DFT results

(100) BaAg2Ge2 surface [#139], 9.1 Å film; HSE06; E_vac − E_F 3.56 eV
InGa2N2As [P3m1]; HSE06; calculated electronic gap between occupied and empty levels 0.079 eV
PtSbTe [P213]; PET-OMAD-S (machine-learned potential); ΔE_f -0.39 eV per atom
(110) SrAg2GeS4 surface [#31], 10.6 Å film; r²SCAN; calculated E_g^dir 2.350 eV
gallium antimonide (GaSb) [#166], (10-11) slab, 11.1 Å film; HSE06 (remark: doubtful: it includes the strain energy of another functional's geometry); surface energy σ 0.97 J m⁻²
mercuric oxide (HgO) [#15], gold at the mercury position (Au_Hg), 1 in 18; HSE06+D3(BJ); calculated max. energy gap near E_F 1.861 eV; calculated electronic gap between occupied and empty levels 0.000 eV; vs experiment: undoped HgO (Pnma): band gap 1.9 eV (powder)
NiAg2Al4 [I4mm], (100) surface, 5.7 Å film; HSE06; calculated band gap 0.00 eV
BaSn3S4 [#6], indium at the tin position (In_Sn) (site 3 of 3), 1 in 12; HSE06 (remark: doubtful: it includes the strain energy of another functional's geometry); substitution energy E_sub 0.45 eV
(001) LaIr4B4 surface [#86], 7.9 Å film; r²SCAN; surface energy σ 2.10 J m⁻²
(100) LaSc2Ga4 surface [#71], 4.1 Å film; HSE06; E_vac − E_F 3.33 eV
zinc-blende indium phosphide; DD-RSH-CAM; calculated max. energy gap near E_F 1.323 eV; calculated electronic gap between occupied and empty levels 1.323 eV; vs experiment: band gap 1.3 eV (sphalerite)
V2MoB4 [Immm], (100) surface, 7.5 Å film; r²SCAN; mean nearest-neighbor separation 1.966 angstrom; film thickness measured between the outermost atomic centers 6.067 angstrom; minimum interatomic distance 1.743 angstrom